Computed values

Compound & Space group & System & Method & Remark & Result & lab value \\
\hline
Ba2MgSbO6 & Fm-3m & - & SevenNet-0 (machine-learned potential) & - & G_H 49.72 GPa; Young's modulus E in the Hill approximation 128.6 GPa; elastic stiffness constant C11 154.6 GPa; elastic stiffness constant C12 78.52 GPa; elastic stiffness constant C44 59.50 GPa; Poisson's ratio (Voigt–Reuss–Hill average) 0.294 & - \\
IrInO4 & I41md, No. 109 & - & SevenNet-l3i5 (machine-learned potential) & - & elastic stiffness constant C44 64.14 GPa; Poisson's ratio (Voigt–Reuss–Hill average) 0.370; longitudinal sound speed in the polycrystalline material 5.590 km s⁻¹; v_t (polycrystal) 2.540 km s⁻¹; Θ_D (elastic) 370.2 K & - \\
rhombohedral WS2 & - & ε = +2.4% along [1-100], all other strain components zero & DFT-LDA & - & calculated bandgap 0.86 eV & unstrained WS2 (3R, R3m): optical gap 2.07 eV \\
Mg3ZnS4 & P4/mmm & - & WC & doubtful: it includes the strain energy of another functional's geometry & formation energy per atom -1.27 eV atom⁻¹ & - \\
PbSn4SeTe4 & I4mm & - & HISS & - & CBM effective mass 0.23 mₑ & - \\
TiTe2Se & P21/m, No. 11 & - & r²SCAN & doubtful: it includes the strain energy of another functional's geometry & formation energy per atom -0.70 eV atom⁻¹ & - \\
MnPt2 & Immm, No. 71 & - & GGA-PBEsol & not the ground state & N(E) within ~0.2 eV of E_F 1.141 states/eV per atom; ⟨v_F⟩ 3.479 10⁵ m/s; DOS spin polarization near E_F 49.28 %; maximum site-projected spin moment 3.326 Bohr magnetons & - \\
Sr2Y2AgAuSe2Te4 & Amm2 & - & r²SCAN+D3(BJ)-ATM & - & ε_∞ (isotropic average) 8.104; direction-averaged n(0) 2.847 & - \\
Ca2MgBiAs & Cmc21, No. 36 & - & B1WC & - & calculated lowest direct bandgap 1.621 eV & - \\
CaCu & R-3m, No. 166 & - & SevenNet-l3i5 (machine-learned potential) & - & mean atomic volume 27.2 A^3/atom & - \\
Fe3In & Pm-3m & - & r²SCAN & - & N(E) within ~0.2 eV of E_F 0.567 states/eV per atom; ⟨v_F⟩ 4.036 10⁵ m/s; DOS spin polarization near E_F -36.75 %; maximum site-projected spin moment 2.731 Bohr magnetons & - \\
SnGe3S8 & P1, No. 1 & - & GGA-PBEsol & doubtful & CBM effective mass 1.03 mₑ & - \\
MgLaPd2Ge2 & P-3m1, No. 164 & - & GGA-PBEsol & - & elastic stiffness constant C33 141.2 GPa; elastic stiffness constant C44 44.45 GPa; Drude plasma energy ħω_p averaged over directions 4.810 eV; unscreened plasma energy in the basal plane 5.119 eV; Drude plasma energy ħω_p along the c axis 4.125 eV; orientationally averaged ρλ figure of merit 12.30 10⁻¹⁶ Ω m² & - \\
Pb3SiGe8 & P1, No. 1 & - & r²SCAN & - & mean separation ⟨d⟩ between silicon and its 4 closest neighbors 2.443 Å & - \\
PtRh & R-3m & - & HSE & - & calculated bandgap 0.00 eV & - \\
CaMgSe2 & P4/mmm, No. 123 & (100) in-plane biaxial strain of -1.5% & r²SCAN & - & calculated lowest direct bandgap 2.075 eV & - \\
SrIr2P2 & P3221, No. 154 & - & r²SCAN+rVV10 & - & mean atomic volume 18.4 A^3/atom & - \\
Fe2Co2NiPt3 & Fmmm, No. 69 & - & r²SCAN & - & magnetic moment 1.50 μB per atom & - \\
InGa3PSb3 & P3m1, No. 156 & uniaxial strain ε = +2% along [0001] & rVV10+SOC & - & strain energy per atom 3.335 meV/atom; uniaxial stress (tension positive) 1.790 GPa & - \\
In2O3 & C2/m & -1.5% uniaxial strain along [100] & GGA-PBEsol & - & calculated lowest direct bandgap 0.697 eV & unstrained In2O3 (Ia-3): band gap 2.93 eV (single crystal, photoelectron spectroscopy) \\
NiIn4 & Pm-3m, No. 221 & - & DFT-LDA & - & N(E) within ~0.2 eV of E_F 0.574 states/eV per atom & - \\
Y2H2SeS3 & Pm & - & r²SCAN+D3(BJ) & - & mean atomic volume 21.9 A^3/atom & - \\
Rb2CaMgF6 & Fm-3m & - & r²SCAN & - & low-frequency dielectric constant 6.9 & - \\
TiMn2Ga & Fm-3m & +2.4% biaxial strain in the (001) plane, other dimensions held & MGGAC & doubtful & magnetic moment 1.32 μB per atom & - \\